First-principles data

trigonal TiSnS2Se2 in No. 156, under biaxial strain of +1% in the (0001) plane, other dimensions fixed; rVV10; E_strain: 2.076 meV per atom; average in-plane stress (tensile positive): 1.386 GPa
monoclinic InB2N3 in No. 8; DFT (PBE); hole effective mass (harmonic mean over directions): 1.186 m₀
Cd2SeTe in P3m1; PBE+D3(BJ); shear modulus (VRH average): 10.38 GPa; VRH Young's modulus: 29.01 GPa; elastic modulus C11: 59.97 GPa; elastic modulus C12: 42.40 GPa; elastic modulus C13: 36.15 GPa
trigonal AlGaNP in No. 156; SevenNet-0 (machine-learned potential); average volume per atom: 15.1 Å3/atom
HfTiW2Si4 in Pmm2; DFT (r2SCAN); average volume per atom: 15.5 Å3/atom
trigonal calcium bismuth telluride (Ca2Bi2Te5) in No. 164; r2SCAN+rVV10; calculated VBM–CBM gap: 0.00 eV
hexagonal cobalt(II) selenide in No. 194, cell parameters taken from TiSe; DFT (PBE); mean nearest-neighbour distance: 2.608 Å; average distance from the Co site to its 6 nearest neighbors: 2.608 Å
Tl2InGaSe4 in I-42m, +3% uniaxial strain along [001]; DFT (PBE) (remark: without LO-TO splitting); highest phonon wavenumber at q = 0 (without LO–TO splitting): 232 cm⁻¹
15R-zinc sulphide, R3m (form 2) before relaxation; DFT-LDA (remark: doubtful: it includes the strain energy of another functional's geometry); energy relative to the R3m (form 1) phase: -0.29 meV per atom
Sr2HfSnO6 in C2/m, at 4 GPa; DFT (PBEsol); distance from oxygen to the furthest atom in its first coordination sphere: 2.050 Å; dilatation ΔV/V: -2.308 %
GeSiO4 in Cmmm, on the lattice of SnSiO4; PBE0; calculated VBM–CBM gap: 3.30 eV
CoAu2AgSn4 in P2/m, +0.5% uniaxial strain along [010]; MACE-MPA-0 (machine-learned potential); E_strain: 0.097 meV per atom; longitudinal stress in uniaxial tension (+) or compression (−): 0.280 GPa
PbSe, sheet; MS2; EA: 3.13 eV
rhombohedral arsenic triiodide in No. 148, +1.6% strain along the [1-100] axis, no transverse cell relaxation; r2SCAN+D3(BJ); hole effective mass (harmonic mean over directions): 1.494 m₀; E_strain: 0.630 meV per atom; longitudinal stress in uniaxial tension (+) or compression (−): 0.340 GPa
monoclinic Mo2Ni3Ag3 intermetallic in No. 6, [010]–[100] shear strain: +3%; PET-OMat-S (machine-learned potential); E_strain: 2.078 meV per atom; shear stress τ: 1.540 GPa
tetragonal strontium calcium vanadium oxide (SrCaVO4) in No. 107; DFT (r2SCAN); electronic DOS in a window of about ±0.2 eV centered on the Fermi energy: 0.279 states/eV per atom; near-E_F spin polarization: 95.84 %; largest local spin magnetic moment μ_spin: 0.788 μB
B2 ruthenium aluminide, uniaxially strained by +1.2% along [001]; SevenNet-l3i5 (machine-learned potential); average volume per atom: 13.6 Å3/atom [experiment: unstrained RuAl (Pm-3m): volume = 13.39 Å³/atom (diffraction)]
monoclinic hafnium ruthenium nickel silicide (HfRu2NiSi4) in No. 6; WC; electronic DOS in a window of about ±0.2 eV centered on the Fermi energy: 0.336 states/eV per atom
rhombohedral Ga7N2P5 in No. 160; PET-OMat-S (machine-learned potential) (remark: without LO-TO splitting); highest phonon wavenumber at q = 0 (without LO–TO splitting): 582 cm⁻¹
trigonal scandium gallium aluminum nitride (ScGaAl2N4) in No. 156; PET-OMat-S (machine-learned potential); formation energy: -1.22 eV per atom
hexagonal Ga3NSe3 in No. 189; vdW-DF-cx; m_e*: 0.26 m₀
orthorhombic Na2GeS3 in No. 36; DFT-LDA; hole effective mass (harmonic mean over directions): 1.290 m₀
monoclinic Ge5Si11 in No. 6, +0.5% (001) biaxial strain; DFT (r2SCAN); m_e*: 0.27 m₀
TaTiSi4 in F222, on the lattice of ZrTiSi4; DFT (PBE); calculated VBM–CBM gap: 0.00 eV
paraelectric LiNbO3 in R-3c; MACE-MPA-0 (machine-learned potential) (remark: without LO-TO splitting); highest phonon wavenumber at q = 0 (without LO–TO splitting): 854 cm⁻¹ [experiment: LiNbO3 (R-3): highest zone-centre phonon = 738 cm⁻¹ (powder, Raman scattering)]
orthorhombic strontium lead zirconium oxide (SrPb2Zr3O9) in No. 38, cell parameters taken from CaPb2Zr3O9; DFT (PBE); calculated VBM–CBM gap: 3.17 eV
tetragonal PbTiO3 in P4mm; PW91; calculated minimum direct band gap: 2.892 eV
rhombohedral ZnSnSSe in No. 160; MACE-MPA-0 (machine-learned potential); average volume per atom: 28.5 Å3/atom
β-GaInO3, -1.5% (001) biaxial strain; DFT (PBEsol); hole effective mass (harmonic mean over directions): 2.721 m₀; E_strain: 5.137 meV per atom; average in-plane stress (tensile positive): -4.169 GPa
trigonal Pb6C5Ge in No. 156; rev-vdW-DF2; formation energy: 1.31 eV per atom
monoclinic ZrHf2SiS8 in No. 8; DFT (PBE); average volume per atom: 23.7 Å3/atom
alpha-TiNBr in Pmmn, -4.5% uniaxial strain along [001]; PBE+D2; average volume per atom: 17.7 Å3/atom [experiment: unstrained TiNBr (Pmmn): volume = 18.26 Å³/atom (diffraction)]